GGA-PBEsol run on ordered Ta0.5Nb0.5O2 [Pmmm], -1.2% uniaxial strain along [010] finished: density of states within about 0.4 eV of the Fermi level = 0.441 states/eV per atom, uniaxial stress, positive in tension = -5.452 GPa
HSE06@PBE run on monoclinic zirconium(IV) oxide [P21/c], +1.5% uniaxial strain along [010] finished: calculated band gap = 5.61 eV; vs measured: unstrained ZrO2 (monoclinic, P21/c): band gap = 5.83 eV (direct)
RPBE run on Ru11Rh [Pmm2] finished: calculated band gap = 0.00 eV
GGA-PBE run on Ti2NbPt [Fm-3m] finished: volume = 16.1 Å³ per atom
rev-vdW-DF2 run on W4SSe7 [P3m1] finished: electron effective mass = 0.55 electron masses
GGA-PBEsol run on MnNiSSe [Pmc21], -0.5% uniaxial strain along [100] finished: density of states within about 0.2 eV of the Fermi level = 0.427 states/eV per atom, spin polarisation near the Fermi level = 77.70 %, largest spin moment on one atom = 3.339 μB
LAK run on Al2B4N3As3 [Amm2] finished: calculated smallest direct gap = 1.483 eV
GGA-PBEsol run on thortveitite-type lutetium disilicate finished: volume = 12.6 Å³ per atom; vs measured: volume = 12.51 Å³/atom (293 K, diffraction)
HSE run on AlInGa4P4As2 [Cm], +1% biaxial strain in the (100) plane finished: calculated band gap = 1.90 eV
PET-OMat-S (machine-learned potential) run on Co6PtNi [P-6m2], -1% uniaxial strain along [11-20] finished: energy relative to the unstrained cell = 0.881 meV/atom, uniaxial stress, positive in tension = -2.523 GPa
DFT-LDA run on Sc2MnS4Cl2 [I4/mmm] finished: density of states within about 0.2 eV of the Fermi level = 0.494 states/eV per atom, spin polarisation near the Fermi level = 86.86 %, largest spin moment on one atom = 3.607 μB
HSE run on glaserite-type K3NaCr2O8, +3% uniaxial strain along [0001] finished: calculated band gap = 4.40 eV
DFT-LDA run on MgGeSi2N4 [I-4] (remark: doubtful) finished: density of states within about 0.2 eV of the Fermi level = 0.046 states/eV per atom
GGA-PBEsol run on cubic perovskite SrCoO3 [Pm-3m], -2% biaxial strain in the (001) plane finished: density of states within about 0.2 eV of the Fermi level = 0.650 states/eV per atom, spin polarisation near the Fermi level = -74.93 %, largest spin moment on one atom = 1.818 μB, energy relative to the unstrained cell = 5.685 meV/atom, mean in-plane stress, positive in tension = -4.639 GPa; vs measured: unstrained SrCoO3 (cubic perovskite, Pm-3m): ordered moment = 2.1 μB (polycrystal, for Co, electrochemical synthesis)
GGA-PBEsol run on B3Al2Sb5 [Imm2] finished: volume = 21.9 Å³ per atom
TPSS run on BST 50/50 [Fm-3m] finished: calculated smallest direct gap = 1.841 eV; vs measured: BaSrTi2O6 (alloy, Pm-3m): smallest direct gap = 3.96 eV (film, optical transmittance)
GGA-PBE run on ordered Ba0.5Sr0.5Si2 [I-4m2] finished: density of states within about 0.2 eV of the Fermi level = 0.294 states/eV per atom
GGA-PBE run on LuAuGe [P63mc] (remark: doubtful) finished: density of states within about 0.2 eV of the Fermi level = 0.146 states/eV per atom
DFT-LDA run on ordered Sc0.5In0.5N [P4/mmm] finished: formation energy = -1.09 eV per atom
GGA-PBEsol run on ordered Mg0.4Cd0.6Te [R3m], +2% uniaxial strain along [0001] finished: calculated band gap = 1.05 eV; vs measured: Mg0.4Cd0.6Te (alloy, F-43m): band gap = 2.35 eV (film, 5 K)
GGA-PBE run on HgNCl [P21/c], at 4 GPa finished: calculated band gap = 1.20 eV
GW (G₀W₀@PBE) run on GaAlSeS [P3m1] finished: calculated band gap = 2.06 eV
GGA-PBEsol run on HfTi2Se6, freestanding sheet, on the lattice of HfZr2Se6 finished: ionization energy = 5.50 eV
GGA-PBEsol run on Al3PAs2 [Imm2] finished: bulk modulus = 77 GPa